BrCl₃O (P2₁/m) was studied in rev-vdW-DF2, where its net moment equals 0.00 μB per atom.
Within r²SCAN+U, SnMnLiO₄ (Imma) is found to have a net moment of 0.00 μB per atom.
Fe₂EuP₂ (I4/mmm) was studied in PBE, where its net moment equals 1.36 μB per atom. In the lab, it shows a saturation moment per atom of 1.34 μB (ThCr2Si2-type, powder, 2 K, magnetization vs field).
ZnLi₂O₂ (P-42m) was studied in r²SCANh, where its net moment equals 0.00 μB per atom.